Calculated properties

Calculations on InGeTe₂ in R-3m with r²SCAN+rVV10 yield a spin polarization of the current (negative for minority spin) of 0.00 %, a root-mean-square band velocity at EF of 8.42 10⁵ m/s, a smallest principal value of the plasma frequency tensor of 5.00 eV, a ρ × λ of 17.1 10⁻¹⁶ Ω m², a ρ0λ along the optimal transport axis of 15.9 10⁻¹⁶ Ω m² and a worst-axis ρλ product of 17.7 10⁻¹⁶ Ω m².
With r²SCAN's bands fitted to HSE06's (with spin-orbit coupling), we obtain for GaCuSr₂O₃S in P4/nmm an electronic band gap used (HSE06 hybrid functional, spin-orbit effects included) of 2.17 eV.
With hybrid DFT (HSE06), we obtain for Be₃ZnSe₄ in P-43m a calculated band gap Eg of 3.56 eV.
Calculations on Ga₃Ba₄Si in Pmm2 with optB86b-vdW yield a cell volume per atom of 33.4 Å3/atom.
Calculations on SnCdCs₂Se₄ in I-42m with r²SCAN+rVV10 yield a magnetization M of 0.00 μ_B/atom.
Calculations on CdCu₂SiS₄ in Pmn2₁ with r²SCANh yield a magnetization M of 0.00 μ_B/atom.
With r²SCAN+rVV10, we obtain for the (100) W₃Ca₂O₈ surface in Cm (remark: perhaps lowered by a distortion) a surface energy γ of 1.19 J/m2.
Calculations on dimercury difluoride in I4/mmm with BSE on r²SCAN yield a F K-edge XLD of 1.36 Mb and a Bethe-Salpeter exciton binding energy Eb of the first F 1s absorption peak of -0.8 eV.
Calculations on Al₂SrH₂ in P-3m1 with DFT (r2SCAN) yield a spin polarization of the current (negative for minority spin) of 0.00 %, a smallest principal value of the plasma frequency tensor of 1.17 eV, a largest principal plasma frequency of 1.47 eV, a ρ × λ of 135.5 10⁻¹⁶ Ω m², a ρ0λ along the optimal transport axis of 124.6 10⁻¹⁶ Ω m² and a worst-axis ρλ product of 164.5 10⁻¹⁶ Ω m².
Calculations on melilite-type CuBa₂Ge₂O₇ with Meep, on r²SCAN+U with the gap of HSE06 yield a WGP extinction ratio at 248 nm of 0.9 dB and an optical transmission through the wire-grid polarizer (WGP) at 248 nm of 95 %.
With hybrid DFT (HSE06), we obtain for Th₃P₂N₂ in R-3m a calculated smallest direct gap of 1.79 eV.
Calculations on CoY₂BaO₅ in Imm2 with r²SCAN+U yield a heat of formation of -3.14 eV atom⁻¹.
Calculations on Sr2Bi2O2Te3 in C2/m with r²SCAN+rVV10 yield a r2SCAN phonon thermal conductivity in the a direction at 300 K from Boltzmann transport theory of 0.90 W/m·K, a b-axis κl at T = 300 K obtained by solving the BTE with the r²SCAN functional of 2.48 W/m·K, a κL along c at 300 K (r2SCAN-BTE) of 1.07 W/m·K, a κ-weighted median phonon MFP (r2SCAN, BTE, 300 K) of 12.9 nm, a κL (avg., isotopically pure, 300 K, r2SCAN-BTE) of 1.59 W/m·K and a 4-phonon to total scattering rate ratio for heat-carrying modes (phonon BTE, r2SCAN, 300 K) of 11.6 %.
Calculations on Sc3Zn2Al in Cmmm (gap: HSE06) with Meep, on PBEsol yield a best focus (BF) difference between two pitches on the photomask of 12.8 nm and a contrast of the reticle's dense line/space pattern of 91.4 %.
With DFT (r2SCAN), we obtain for Mo₃Nb₄Ti in P4/mmm a heat of formation of -0.09 eV atom⁻¹.
Calculations on ZrCu₂Ba₂S₅ in C2/m with a photodiode's simulation (drift-diffusion, with HSE06's gap and AMSET on r²SCAN's bands) yield a photodetector bandwidth of 1.07 GHz, a bandwidth × quantum efficiency of 1.07 GHz, a photodiode saturation current density of 140.6 A/cm² and a QE at 248 nm of 100 %.
Calculations on Na2ZrSe3 in C2/m with DFT (r2SCAN) yield a heat of formation of -1.55 eV atom⁻¹.
Calculations on SnIn₂ZnP₄ in I-42m with phonons at Γ and the response to a field (r²SCAN+rVV10) yield a static permittivity entered in the AMSET transport calculation of 12.7 and an effective polar phonon energy of 41 meV.
With r²SCAN+U, we obtain for SrMnSe₂O₆ in P2₁/c a shear modulus μ of 19 GPa and an elastic modulus (E) of 48 GPa.
Calculations on Zr2PdSb3 in P-4m2 with Meep, on r²SCAN yield a WGP extinction ratio at 248 nm of 29.1 dB and an optical transmission through the wire-grid polarizer (WGP) at 248 nm of 51 %.
Calculations on ScCrMn in Amm2 with DFT (r2SCAN) yield a root-mean-square band velocity at EF of 0.99 10⁵ m/s, an intraband plasma frequency for a-axis polarisation of 1.01 eV, a plasma frequency along the b axis of 1.01 eV and an ωp,c of 1.11 eV.
With Boltzmann equation in r²SCAN, we obtain for ZnCu₂SiTe₂S₂ in C2 a proportion of κL due to wave-like phonon tunnelling at 300 K (Boltzmann equation, r2SCAN) of 1.32 %, a κL anisotropy (max/min) at 300 K from the r²SCAN phonon BTE of 1.05, a lattice thermal conductivity along the least conductive direction at 300 K (BTE, r2SCAN) of 5.79 W/m·K, a mean ratio of phonon line width to phonon frequency at 300 K (DFT-BTE, r2SCAN) of 2.41 % and a Tr(κL)/3 at 300 K from DFT (r2SCAN) and the Boltzmann transport equation of 5.93 W/m·K.
Calculations on beta-zinc orthoarsenite with DFT (r2SCAN) yield a heat of formation of -1.51 eV atom⁻¹.
With r²SCAN+rVV10, we obtain for NiInSb in F-43m a cell volume per atom of 19.8 Å3/atom.
With DFT (r2SCAN), we obtain for RhNi₃Zr₄ in Pmm2 a mass density of 7.87 g/cc, a ΔE vs. competing phases of 11 meV per atom, a cohesive energy Ec of 5.82 eV atom⁻¹ and a DOS at EF of 0.68 per eV per atom.
With DFT (r2SCAN), we obtain for AlSb in F-43m a mass density of 4.19 g/cc, a ΔE vs. competing phases of -266 meV per atom and a cohesive energy Ec of 3.33 eV atom⁻¹. Experimentally, it has a density of 4.26 g/cm³ (cubic, 298 K) and a cohesive energy of 160 kcal/mol, or 3.47 eV per atom (ZnS type, atomization enthalpy at 298 K, thermochemical cycle).
With DFT (r2SCAN), we obtain for BiNa₃O₄ in P2/c a cell volume per atom of 12.9 Å3/atom. As measured, BiNa3O4 (P2/c) has a volume of 13.08 Å³/atom (diffraction).
Calculations on GaAlN2 in Pna21 (temperature: 600, bands: hse06, carriers: holes, doping: 19) with derived from AMSET without the carriers' screening of phonons (r²SCAN's bands fitted to HSE06's, with spin-orbit coupling), and from the phonons' Boltzmann equation (r²SCAN) yield a peak p-type ZT at 600 K with the lattice thermal conductivity scaled from 300 K of 0.0123.
With r²SCAN+U, we obtain for gadolinium ferrite in Pnma (remark: without scattering by spins) a lattice thermal conductivity along the a axis at 300 K from the Boltzmann transport equation with r2SCAN+U of 5.31 W/m·K, a b-axis κL at 300 K from the phonon BTE with r2SCAN+U of 5.73 W/m·K, a κph ∥ c (300 K, BTE, r2SCAN with Hubbard U) of 5.97 W/m·K, a phonon thermal conductivity κph in the direction where it is highest, from the Boltzmann equation with r2SCAN+U at 300 K of 5.97 W/m·K and a κl,avg (300 K, isotopically pure, BTE, r²SCAN+U) of 5.73 W/m·K.
Calculations on MoTi₄Te₄ in I4/m with r²SCAN+rVV10 yield a chroma C* of 4, a CIELAB lightness of 73, a CIE a* of 1, a b* value of 4, a solar absorptance αs (flat surface) of 54 % and a visible light transmission (VLT) at 10 nm film thickness of 29 %.
With r²SCAN+rVV10, we obtain for ZrAgRbS₃ in Cmcm a calculated band gap Eg of 1.07 eV.
With DFT (r2SCAN), we obtain for PbHf₃N in Cmcm a heat of formation of -0.86 eV atom⁻¹.